{"formula": "WMoO6 (tungsten molybdenum oxide)", "sg": "P4/mmm", "xc": "WC", "remark": "doubtful: it includes the strain energy of another functional's geometry", "ΔHf [eV atom⁻¹]": -2.02}
{"formula": "IrAl6", "sg": "I4/mmm", "xc": "DFT (PBE)", "ΔHf [eV atom⁻¹]": -0.27}
{"formula": "Ba2SrHf3O9 (barium strontium hafnium oxide)", "sg": "Cmmm", "xc": "DFT (PBE)", "remark": "doubtful: it includes the strain energy of another functional's geometry", "ΔHf [eV atom⁻¹]": -3.42}
{"formula": "Li4AgI5 (lithium silver iodide)", "sg": "R-3m", "xc": "r2SCAN meta-GGA", "remark": "doubtful: it includes the strain energy of another functional's geometry", "ΔHf [eV atom⁻¹]": -1.27}
{"formula": "γ-Si3N4", "sg": "Fd-3m", "xc": "MS2", "remark": "doubtful: it includes the strain energy of another functional's geometry", "ΔHf [eV atom⁻¹]": -0.96, "measured": "formation enthalpy -776 kJ/mol (powder, oxide melt drop solution calorimetry)"}
{"formula": "ZrNb3Si2C6", "sg": "P3m1", "xc": "PET-OMAD-S (machine-learned potential)", "ΔHf [eV atom⁻¹]": 0.03}
{"formula": "chromium disilicide", "sg": "I4/mmm", "xc": "PET-OMat-S (machine-learned potential)", "ΔHf [eV atom⁻¹]": -0.37, "measured": "CrSi2 (P6222): formation enthalpy -0.332 eV/atom (298 K)"}
{"formula": "CaZn2Ge2 (calcium zinc germanide)", "sg": "P4/nmm", "xc": "DFT (PBE)", "ΔHf [eV atom⁻¹]": -0.32}
{"formula": "CoSb6S2", "sg": "P-62m", "xc": "DFT-LDA", "ΔHf [eV atom⁻¹]": 0.14}
{"formula": "V2S3Se", "case": "two-dimensional crystal", "xc": "r2SCAN meta-GGA", "remark": "doubtful: it includes the strain energy of another functional's geometry", "ΔHf [eV atom⁻¹]": -0.97}
{"formula": "In4GaN3As2", "sg": "R3m", "xc": "PET-MAD-S 1.6 (machine-learned potential)", "ΔHf [eV atom⁻¹]": 0.00}
{"formula": "intermetallic Mn2CoNi", "sg": "Pmmm", "xc": "DFT (PBE)", "ΔHf [eV atom⁻¹]": -0.03}
{"formula": "Cs3ClBr2", "sg": "P-6m2", "xc": "DFT-LDA", "ΔHf [eV atom⁻¹]": -2.22}
{"formula": "CrMnB8 (chromium manganese boride)", "sg": "C2/m", "xc": "PET-OMat-S (machine-learned potential)", "ΔHf [eV atom⁻¹]": -0.27}
{"formula": "intermetallic Cs5Ag3", "sg": "P3m1", "xc": "r2SCAN+D4", "remark": "doubtful: it includes the strain energy of another functional's geometry", "ΔHf [eV atom⁻¹]": 0.18}
{"formula": "LaLuO3", "sg": "P3m1", "xc": "DFT (PBE)", "ΔHf [eV atom⁻¹]": -3.45}